triclinic ordered YIn$_{0.5}$Ga$_{0.5}$AlN$_{3}$ in P1, No. 1, neutral N vacancy (site 1 of 6), supercell of 36 atoms by r²SCAN => net spin magnetisation per cell 1 μB, maximum local spin moment 0.065 μB
trigonal ordered ZnSe$_{0.5}$Te$_{0.5}$ in P3m1, No. 156, neutral Zn antisite on the Te site, supercell of 36 atoms by PBE0@PBE => calculated widest DOS gap near the Fermi level E$_{F}$ 1.829 eV, calculated energy gap between occupied and unoccupied states 1.829 eV; vs experimental value: undoped ZnSe0.5Te0.5 (alloy, F-43m): band gap = 2.3 eV
triclinic Te$_{11}$Se in P1, No. 1, neutral Te vacancy (site 4 of 6), Te-rich environment, 36 atoms per supercell by GGA-PBEsol => defect formation energy 1.03 eV
tetragonal ordered InP$_{0.8}$As$_{0.2}$ in I$\bar{4}$m2, No. 119 by MACE-MPA-0 (machine-learned potential) => C$_{44}$ 36.79 GPa, Poisson's ratio (Voigt–Reuss–Hill average) 0.320, Vickers hardness predicted by an empirical model 4.067 GPa, v$_{L}$ (polycrystal) 4.644 km s⁻¹, transverse sound velocity v$_{t}$ of the polycrystalline aggregate 2.391 km s⁻¹, Debye temperature (elastic) 264.9 K
monoclinic ordered LaIn$_{4.5}$Ga$_{1.5}$ in Cm, No. 8 by LDA (remark: doubtful) => electronic density of states near the Fermi level (within about 0.4 eV) 0.218 states/eV per atom
cubic InB$_{3}$N$_{4}$ in P$\bar{4}$3m, No. 215 by r²SCAN+D3(BJ) => harmonic mean of the directional hole effective masses 0.944 mₑ
YPtSb in F-43m by SevenNet-l3i5 (machine-learned potential) => v$_{L}$ (polycrystal) 4.019 km s⁻¹, transverse sound velocity v$_{t}$ of the polycrystalline aggregate 2.012 km s⁻¹, Debye temperature (elastic) 232.2 K; vs experimental value: longitudinal speed of sound = 4.409 km/s (polycrystal, 92.4% dense, ultrasonic pulse echo), transverse speed of sound = 2.512 km/s (polycrystal, 92.4% dense, ultrasonic pulse echo), Debye temperature = 283 K (polycrystal, 92.4% dense, from elastic constants, from ultrasonic pulse-echo speeds of sound)
orthorhombic GaAl$_{2}$Bi$_{3}$ in Imm2, No. 44, (010) facet, film thickness 6.7 Å by SevenNet-l3i5 (machine-learned potential) => surface energy σ 0.31 J m⁻²
cubic ordered PbTe$_{0.25}$S$_{0.75}$ in Pm$\bar{3}$m, No. 221 by r²SCAN => calculated density 7.534 g/cm³, average distance from each atom to its closest neighbor 3.072 Å, cell length a 6.145 Å, avg. distance from S to its 6 NNs 3.072 Å, avg. distance from Te to its 6 NNs 3.072 Å
hexagonal manganese(II) telluride in P6$_{3}$/mmc, No. 194 by HSEsol (remark: not the ground state) => maximum local spin moment 4.222 μB; vs experimental value: ordered moment = 4.62 μB (for Mn, at 2 K, by neutron diffraction, on a single crystal)
trigonal MoW$_{2}$N$_{3}$ in P31c, No. 159 by r²SCAN => cell length a 4.963 Å, lattice parameter c 5.742 Å
rhombohedral ordered Mg$_{0.25}$Zn$_{0.75}$O in R3m, No. 160, (11$\bar{2}$0) facet, film thickness 8.1 Å by GGA-PBEsol => ionization energy 5.72 eV
tetragonal ZnInGaTe$_{4}$ in I$\bar{4}$, No. 82 by GGA-PBE (remark: doubtful) => orientationally averaged electronic relative permittivity ε$_{r}$,∞ 10.56, directionally averaged long-wavelength refractive index 3.249
monoclinic TaWMoS$_{6}$ in Cm, No. 8, 2D form, 1-layer by rVV10 => electronic density of states near the Fermi level (within about 0.2 eV) 0.331 states/eV per atom
4H-gold, (0001) facet, film thickness 12.0 Å by EAM (force field) => surface energy σ 0.78 J m⁻²; vs experimental value: Au (fcc, Fm-3m): mean surface energy = 1.4 J/m² (solid surface tension)
PdNiGe2 in Pmn21, (100) surface, 5.3 Å film by GGA-PBE => electronic density of states near the Fermi level (within about 0.4 eV) 0.478 states/eV per atom
copper tungsten sulfide, 2D form by r²SCAN => E$_{vac}$ − E$_{CBM}$ 4.09 eV
trigonal Sn$_{5}$SiGe$_{6}$ in P31m, No. 157, neutral Sn vacancy (site 2 of 2), 36-atom cell, chemical potentials of the pure elements by r²SCAN (remark: doubtful) => defect formation energy 2.03 eV
zinc-blende aluminium phosphide, (110) facet, film thickness 11.6 Å by PET-OMat-S (machine-learned potential) => surface energy σ 0.89 J m⁻²
Pb2Ge5Si5 in P3m1 by r²SCAN => cell length a 4.088 Å, lattice parameter c 20.10 Å
monoclinic ordered SnS$_{1.5}$Se$_{0.5}$ in Pm, No. 6, 2D form, layer count 3 by r²SCAN+rVV10 (remark: doubtful) => ionization energy 6.33 eV
CuPt-ordered GaAlAs2 in R3m, (11-20) surface, 10.2 Å film by GGA-PBE => E$_{vac}$ − E$_{CBM}$ 4.30 eV
orthorhombic ordered Sn$_{0.125}$Si$_{0.375}$Ge$_{0.5}$ in Pmm2, No. 25, Al atom occupying a Si lattice site (site 2 of 2), 1/12 substitution by GGA-PBEsol => calculated widest DOS gap near the Fermi level E$_{F}$ 0.221 eV, calculated energy gap between occupied and unoccupied states 0.000 eV
orthorhombic ordered In$_{0.5}$Ga$_{0.5}$P$_{0.5}$Sb$_{0.5}$ in Pmm2, No. 25, neutral Li in an interstitial position, supercell of 32 atoms by r²SCAN => maximum atomic displacement in the host lattice 0.149 Å